Mn3FeNi2Al6 (Cmmm); r²SCAN (remark: doubtful); shear modulus (Hill average): 87.81 GPa; Young's modulus (Hill average): 208.7 GPa; highest zone-centre vibration of the computed cell: 371.8 cm⁻¹; energy of mixing from MnFeAl2 and MnNiAl2 in the P4/mmm structure: 0.175 meV/atom; Poisson's ratio (Hill average): 0.188; longitudinal speed of sound in a polycrystal: 6.438 km/s
monoclinic ordered Ge0.25Si0.75O2 (#10); r²SCAN; shear modulus (Hill average): 202.9 GPa; Young's modulus (Hill average): 495.4 GPa; Poisson's ratio (Hill average): 0.221; longitudinal speed of sound in a polycrystal: 10.84 km/s; transverse speed of sound in a polycrystal: 6.485 km/s
trigonal GaIn3Ag4O8 (#164); PET-MAD-S 1.6 (machine-learned potential); shear modulus (Hill average): 29.41 GPa; Young's modulus (Hill average): 81.79 GPa; elastic constant C11: 175.7 GPa; elastic constant C12: 80.45 GPa; elastic constant C13: 80.20 GPa; elastic constant C33: 327.8 GPa
monoclinic VTi (#11); PET-OMat-S (machine-learned potential); shear modulus (Hill average): 26.02 GPa; Young's modulus (Hill average): 73.04 GPa; Poisson's ratio (Hill average): 0.403; longitudinal speed of sound in a polycrystal: 5.475 km/s; transverse speed of sound in a polycrystal: 2.203 km/s; elastic Debye temperature: 299.2 K [expt.: VTi (alloy, Im-3m): Debye temperature = 262 K (calorimetric, low-temperature specific heat)]
cubic BiAgSrBa (#216); PET-OMAD-S (machine-learned potential); shear modulus (Hill average): 17.41 GPa; Young's modulus (Hill average): 44.10 GPa; elastic constant C11: 58.94 GPa; elastic constant C12: 17.81 GPa; elastic constant C44: 15.57 GPa; Poisson's ratio (Hill average): 0.267
trigonal Ga2Tl2STe3 (#156); r²SCAN+D3(BJ); shear modulus (Hill average): 13.96 GPa; Young's modulus (Hill average): 35.19 GPa; elastic constant C11: 62.96 GPa; elastic constant C12: 18.45 GPa; elastic constant C13: 10.16 GPa; elastic constant C33: 31.84 GPa
Sr2Mg2ZnAg3Si4 (Cm); PET-MAD-S 1.6 (machine-learned potential); shear modulus (Hill average): 31.08 GPa; Young's modulus (Hill average): 79.61 GPa; highest zone-centre vibration of the computed cell: 295.0 cm⁻¹; energy of mixing from SrMgAg2Si2 and SrMgZn2Si2 in the P-3m1 structure: -2.688 meV/atom; Poisson's ratio (Hill average): 0.281; longitudinal speed of sound in a polycrystal: 4.588 km/s
AlNbO4 (Pnc2); PBEsol; shear modulus (Hill average): 80.32 GPa; Young's modulus (Hill average): 212.5 GPa; Poisson's ratio (Hill average): 0.323; longitudinal speed of sound in a polycrystal: 7.792 km/s; transverse speed of sound in a polycrystal: 3.986 km/s
gamma-MgH2 (#60), relaxed from the Pbcn phase; PET-OMAD-S (machine-learned potential); shear modulus (Hill average): 30.15 GPa; Young's modulus (Hill average): 75.30 GPa; energy relative to the rutile structure: -0.51 meV/atom; Poisson's ratio (Hill average): 0.249; longitudinal speed of sound in a polycrystal: 7.798 km/s; transverse speed of sound in a polycrystal: 4.511 km/s
orthorhombic Zn2LiNaK2Se4 (#21); PET-OMAD-S (machine-learned potential); shear modulus (Hill average): 11.82 GPa; Young's modulus (Hill average): 30.69 GPa; Poisson's ratio (Hill average): 0.298; longitudinal speed of sound in a polycrystal: 3.261 km/s; transverse speed of sound in a polycrystal: 1.749 km/s; elastic Debye temperature: 202.1 K
orthorhombic SnAg2S2Se (#36); PET-OMat-S (machine-learned potential); shear modulus (Hill average): 13.04 GPa; Young's modulus (Hill average): 35.70 GPa; Poisson's ratio (Hill average): 0.369; longitudinal speed of sound in a polycrystal: 3.525 km/s; transverse speed of sound in a polycrystal: 1.608 km/s; elastic Debye temperature: 181.7 K
Sc6CoRu3Ni2 (I4mm); SevenNet-l3i5 (machine-learned potential); shear modulus (Hill average): 34.33 GPa; Young's modulus (Hill average): 94.18 GPa; highest zone-centre vibration of the computed cell: 264.4 cm⁻¹; energy of mixing from Sc3Ru2Ni and Sc3Co2Ni in the P4/mmm structure: -15.79 meV/atom; Poisson's ratio (Hill average): 0.372; longitudinal speed of sound in a polycrystal: 5.121 km/s
Na3Ta2NbO9 (Cmmm); SevenNet-l3i5 (machine-learned potential); shear modulus (Hill average): 100.1 GPa; Young's modulus (Hill average): 255.2 GPa; Poisson's ratio (Hill average): 0.275; longitudinal speed of sound in a polycrystal: 7.446 km/s; transverse speed of sound in a polycrystal: 4.150 km/s; elastic Debye temperature: 589.4 K
Ag2CuSnS4 (Fmm2); PET-OMat-S (machine-learned potential); shear modulus (Hill average): 16.94 GPa; Young's modulus (Hill average): 46.35 GPa; highest zone-centre vibration of the computed cell: 303.2 cm⁻¹; Poisson's ratio (Hill average): 0.368; longitudinal speed of sound in a polycrystal: 4.101 km/s; transverse speed of sound in a polycrystal: 1.873 km/s
monoclinic Ga3AlGeAs2Se (#8); PBEsol; shear modulus (Hill average): 36.52 GPa; Young's modulus (Hill average): 91.91 GPa; highest zone-centre vibration of the computed cell: 365.8 cm⁻¹; energy of mixing from Ga4GeAs2Se and Al4GeAs2Se in the I-42m structure: 1.024 meV/atom; Poisson's ratio (Hill average): 0.258; longitudinal speed of sound in a polycrystal: 4.824 km/s
monoclinic HfMgF6 (#12); PBEsol; shear modulus (Hill average): 36.91 GPa; Young's modulus (Hill average): 92.34 GPa; Poisson's ratio (Hill average): 0.251; longitudinal speed of sound in a polycrystal: 5.165 km/s; transverse speed of sound in a polycrystal: 2.978 km/s